Computed values

crystal  space group  case  method  remark  result  lab value
CaOsO2S  P4/mmm  -  MACE-MPA-0 (machine-learned potential)  doubtful: it relaxed to a cell whose proportions differ from the given one's by over 8%  atomic volume 14.9 Å^3/atom  -
GeCSe4  C2  -  SevenNet-l3i5 (machine-learned potential)  -  atomic volume 28.2 Å^3/atom  -
BiCl3  -  sheet, -1.6% uniaxial strain in its plane, at right angles to a shortest lattice vector  GGA-PBE  -  E_strained − E_unstrained 0.618 meV per atom; uniaxial stress (tension positive) -0.121 N/m  -
Ba₂Ni₂Cd  C2/c  -  GGA-PBE  -  lattice constant a 10.50 Å; b 6.223 Å; lattice constant c 8.284 Å; β (conventional cell) 103.3 °  -
YNbO₄  P4̄m2  -  optB88-vdW  -  lowest optical phonon frequency at Γ (imaginary shown as negative) -197.5 cm⁻¹  -
Pd2Ge  P63/mmc  -  rev-vdW-DF2  -  electronic density of states near the Fermi level (within about 0.2 eV) 0.575 states/eV per atom  -
rutile-type ZrO₂  -  (001) biaxial strain, ε_∥ = +3.6%, ε_⊥ = 0  GGA-PBE  -  E_strained − E_unstrained 38.50 meV per atom; mean biaxial stress (tension positive) 11.79 GPa  -
HfTaC₂  P4/mmm  -  GGA-PBE  -  mass per unit volume 13.42 g/cm^3; mean nearest-neighbour distance 2.277 Å; lattice constant a 3.228 Å; lattice constant c 4.553 Å; average Hf-site bond length (6 nearest neighbors) 2.280 Å  Ta0.5Hf0.5C (alloy, rock salt, Fm-3m): density = 13.6 g/cm³ (X-ray diffraction)
Hg₁₁Ga₄P₄Cl₁₆  C2/m  -  HSE06@PBE  -  calculated minimum vertical band gap 3.148 eV  -
In2AlAs3  Imm2  on the lattice of In2GaAs3  GGA-PBEsol  -  mean nearest-neighbour distance 2.517 Å; average Al-site bond length (4 nearest neighbors) 2.473 Å  -
antifluorite K₂Te  -  applied [001]–[110] shear of +4.5%  LDA  doubtful  direction-averaged hole mass m_h (harmonic mean) 2.142 m₀  -
TaNbO₅  P2₁/m  (001) biaxial strain, ε = +1.5%  GGA-PBE  -  lattice constant a 3.930 Å; b 7.870 Å; lattice constant c 6.800 Å; mass per unit volume 5.833 g/cm^3; mean nearest-neighbour distance 1.951 Å; minimum first-shell distance around Nb 1.879 Å  -
AgCuAl₂  P4mm  under uniaxial strain of +3% in the [100] direction  EAM (force field)  -  E_strained − E_unstrained 3.376 meV per atom; uniaxial stress σ (positive in tension) 2.074 GPa  -
HfTi₃Si₈  C222  (001) biaxial strain, ε = -1%  PET-MAD-S 1.6 (machine-learned potential)  -  atomic volume 14.2 Å^3/atom  -
In₃GaP₄  P4̄3m  -3.6% strain along the [110] axis, no transverse cell relaxation  GGA-PBEsol  -  calculated minimum vertical band gap 0.783 eV  In0.75Ga0.25P (P63mc): band gap = 1.6 eV (nanostructure, 10 K, photoluminescence assigned to band-to-band emission)
TiPbSe₂Te₂  -  freestanding sheet  rVV10  -  electronic density of states near the Fermi level (within about 0.2 eV) 0.551 states/eV per atom  -
ZrHfO₄  P2₁/m  at a pressure of 6 GPa  GLLB-SC  -  calculated minimum vertical band gap 7.487 eV  -
chalcopyrite ZnGeAs₂  -  -  GGA-PBE  -  formation energy from the elements -0.16 eV/atom  formation enthalpy = -73.2 kJ/mol
La₃Mn₅HfO₁₄  P321  -  r²SCAN  -  magnetic moment per atom 0.87 Bohr magnetons per atom  -
K2YTe2F  Cmmm  -  GGA-PBE  -  effective mass of electrons 0.34 m₀  -
Al2TiO5  Cmc21  +1% uniaxial strain along [010]  GGA-PBEsol  -  maximum distance from Ti to its first-shell neighbors 2.159 Å; mean transverse strain ε_trans -0.248 %  -
rosiaite-type SrSb₂O₆  -  (0001) biaxial strain, ε_∥ = +3%, ε_⊥ = 0  GGA-PBE  -  lowest optical phonon frequency at Γ (imaginary shown as negative) 98.96 cm⁻¹; direction-averaged optical dielectric constant 3.576  -
Pd₂CuSn  Pmm2  -  GGA-PBEsol  -  electronic density of states near the Fermi level (within about 0.2 eV) 0.406 states/eV per atom  -
Al₂PAs  P3m1  -  GGA-PBE  -  atomic volume 22.2 Å^3/atom  -